Computed values

Compound; Space group; System; Functional; Remark; Formation energy [eV/atom]; experiment
Cu2CoSnSe4; I-42m; -; DFT-PBEsol; -; -0.2; -
cubic LiZrIrSi; F-43m; -; RPA@r2SCAN; doubtful: it includes the strain energy of another functional's geometry; -0.8; -
trigonal TaSn₂PtTe₈; P3m1; -; DFT-HSE06; doubtful: it includes the strain energy of another functional's geometry; -0.2; -
LaFeO3; R-3c; -; GAM; doubtful; -2.1; LaFeO3 (Pnma): formation enthalpy -1351 kJ/mol (compiled experimental thermochemistry)
tetragonal Co₄Ni₃Ga; I4/mmm; -; MACE-MPA-0 (machine-learned potential); -; -0.1; -
rhombohedral P₂Te₂S; R-3m; -; rev-vdW-DF2; -; 0.1; -
orthorhombic lead selenide (PbSe); Cmcm; -; DFT (LDA); doubtful: it includes the strain energy of another functional's geometry; -0.5; PbSe (Fm-3m): formation enthalpy -102.9 kJ/mol (298 K)
orthorhombic Ta₃W₃Mo₂; Immm; -; r2SCAN+rVV10; doubtful: it includes the strain energy of another functional's geometry; -0.1; -
rhombohedral Cd₄BeS₅; R3m; -; DFT-r2SCAN; -; -0.8; -
orthorhombic SbInO₃; Pnma; -; DFT-PBEsol; -; -1.5; -
TiW2TaC4; P2/m; -; DFT (LDA); doubtful: it includes the strain energy of another functional's geometry; -0.4; -
tetragonal CdHgTiSe₄; I-4; -; DFT-r2SCAN; -; -0.7; -
rhombohedral Rb₂K₂HgP₂; R-3m; -; DFT-r2SCAN; -; -0.5; -
tetragonal MgAu₅Ag₂; I4/mmm; -; LAK; doubtful: it includes the strain energy of another functional's geometry; -0.2; -
orthorhombic Na₃LiO₄; Amm2; -; r2SCAN+D4; doubtful: it relaxed to a cell whose proportions differ from the given one's by over 8%; -1.2; -
monoclinic CoCu₅; P2/m; -; DFT (LDA); doubtful: it includes the strain energy of another functional's geometry; 0.1; -
GaAlBAs2P; P1; P1 order with 50% unlike pairs; DFT-r2SCAN; -; -0.3; -
ScTiAg4; P4/mmm; -; DFT (LDA); doubtful: it includes the strain energy of another functional's geometry; -0.2; -
triclinic K₂SrZn₂Se₃S; P1; ordered, space group P1, 44% unlike pairs; r2SCAN+D4; doubtful: it includes the strain energy of another functional's geometry; -1.4; -
tetragonal Ca₄AuO₅; I4/m; -; RPA@r2SCAN; -; -2.5; -
Sr4Ti4O11; Amm2; -; MACE-MPA-0 (machine-learned potential); -; -3.2; -
rhombohedral KInF₃; R-3; -; DFT-r2SCAN; -; -2.7; -
C6Br3F3; C2/c; -; r2SCAN+D3(BJ); -; -0.5; -
trigonal W₂TiMoS₈; P3m1; -; r2SCAN+rVV10; -; -1.1; -